Calculated properties

When hexagonal Sc₂MoB₆ (P6/mmm) is calculated with DFT (LDA), the calculated E_gap is 0.00 eV. We ran DFT-r2SCAN on ThO2 (Fm-3m) (-1.5% uniaxial strain along [111]) (remark: without LO-TO splitting) and found that its maximum zone-center phonon frequency (no LO-TO splitting) is 458 cm⁻¹. In experiments on ThO2 (Fm-3m), the highest zone-centre phonon is 466 cm⁻¹ (by Raman spectroscopy, on a single crystal). We ran DFT-r2SCAN on tetragonal BSi₂P (I-42d) (+1.2% uniaxial deformation along [100]) and found that its mean atomic volume is 15.3 Å³/atom. We ran DFT-PBEsol on tetragonal RbMg₄As₃ (P4/mmm) and found that its lowest zone-center optical phonon frequency (negative if imaginary) is 38.73 cm⁻¹. We ran DFT-PBEsol on tetragonal CuAl₃P₂Se₂ (P-4m2) (ε_biax = +2% in the (001) plane, all other strains zero) (remark: without LO-TO splitting) and found that its maximum zone-center phonon frequency (no LO-TO splitting) is 423 cm⁻¹. We ran vdW-DF on monoclinic HfWMo₂Te₈ (C2) and found that its mean atomic volume is 30.0 Å³/atom. When tetragonal Mg₂CdN₂ (I4/mmm) is calculated with PET-OMat-S (machine-learned potential), the polycrystalline shear modulus in the Voigt-Reuss-Hill approximation is 37.16 GPa, the polycrystalline Young's modulus (Hill) is 98.99 GPa, the elastic stiffness coefficient c11 is 207.1 GPa, the elastic stiffness coefficient c12 is 13.17 GPa, the elastic stiffness coefficient c13 is 39.14 GPa and the elastic stiffness coefficient c33 is 311.6 GPa. When PdTl2Cl6 (Fm-3m) is calculated with r2SCAN+SOC, the calculated lowest direct bandgap is 1.205 eV. When rhombohedral Cd₂InN (R-3m) (in the unit cell of Mg₂InN) is calculated with HSE03, the calculated E_gap is 0.00 eV. We ran DFT-HSE06 on tetragonal Ti₄CuGa (I422) and found that its calculated E_gap is 0.00 eV. When La2NbAsO8 (I-4m2) (+1% biaxial strain in the (100) plane) is calculated with DFT-r2SCAN, the ΔE vs. the undeformed cell is 2.609 meV per atom and the mean biaxial stress (tension positive) is 2.594 GPa. When tetragonal GaGe₂Sb (I-42d) is calculated with PET-OMat-S (machine-learned potential), the polycrystalline shear modulus in the Voigt-Reuss-Hill approximation is 27.87 GPa, the polycrystalline Young's modulus (Hill) is 69.38 GPa, the elastic stiffness coefficient c11 is 70.60 GPa, the elastic stiffness coefficient c12 is 32.25 GPa, the elastic stiffness coefficient c13 is 32.48 GPa and the elastic stiffness coefficient c33 is 71.87 GPa. When rhombohedral ZnHfO₃ (R-3) is calculated with SevenNet-l3i5 (machine-learned potential), the lowest zone-center optical phonon frequency (negative if imaginary) is 90.41 cm⁻¹. When tetragonal MgAg₂TiS₄ (I-42m) is calculated with DFT-HSE06, the calculated lowest direct bandgap is 2.466 eV. We ran MS1 on HfTiMoCu (F-43m) and found that its mean atomic volume is 16.0 Å³/atom. When tetragonal CaIrSn₃ (I4mm) is calculated with r2SCAN+SOC, the E_form is -0.41 eV/atom. When VW2TiSi8 (P4/mmm) is calculated with DFT-r2SCAN, the calculated E_gap is 0.00 eV. We ran DFT-HSE06 on cubic barium aluminum niobate (Fm-3m) and found that its calculated E_gap is 4.62 eV. We ran PET-OMAD-S (machine-learned potential) on rhombohedral CaAg₂Au₃ (R3m) and found that its incompressibility is 103 GPa. We ran DFT-PBEsol on LaYO2F2 (P4mm) and found that its max. Γ phonon freq. (computed cell) is 573.8 cm⁻¹. We ran DFT-PBEsol on hexagonal Ti₆InSi (P-6m2) and found that its lowest zone-center optical phonon frequency (negative if imaginary) is 113.0 cm⁻¹, its phonon-limited in-plane resistivity ρab at 300 K is 192.8 μΩ cm, its phonon-limited resistivity along the c axis at 300 K is 72.21 μΩ cm, its dimensionless electron–phonon coupling λel-ph is 0.583 and its electron MFP at 300 K is 2.012 nm. We ran r2SCAN+D3(BJ) on Hg2Br3I (Cm) and found that its mean atomic volume is 34.4 Å³/atom. We ran PET-MAD-S 1.6 (machine-learned potential) on monoclinic MgAuZn (Pm) and found that its mean atomic volume is 16.6 Å³/atom. When tetragonal Sc₂ZnIn (P4/mmm) (shear strain of +4.5% between the [100] and [001] directions) is calculated with DFT-HSE06, the calculated E_gap is 0.00 eV.